DFT results

1. InBNP (space group P3m1): optB88-vdW V/N 14.4 A^3/atom
2. InBSb2 (space group #115): PET-OMAD-S (machine-learned potential) V/N 25.2 A^3/atom
3. In (space group Cmce): DFT-PBEsol V/N 28.3 A^3/atom [expt.: In (I4/mmm): volume 26.02 Å³/atom (diffraction)]
4. alpha-hafnium, at p = 3 GPa: DFT-PBE V/N 22.0 A^3/atom [expt.: Hf (P63/mmc) at ambient pressure: volume 22.35 Å³/atom (diffraction)]
5. half-Heusler YNiBi (space group #216): WC V/N 21.8 A^3/atom
6. WMoGe (tungsten molybdenum germanide) (space group #156): DFT-PBEsol V/N 15.4 A^3/atom
7. Ta2NbCN2 (space group #156): optB86b-vdW V/N 11.0 A^3/atom
8. zinc-blende cadmium telluride, biaxial ε∥ = +0.75%, (111) plane: PET-OMat-S+D3(BJ) (machine-learned potential) V/N 35.0 A^3/atom [expt.: unstrained CdTe (F-43m): volume 34.01 Å³/atom (diffraction)]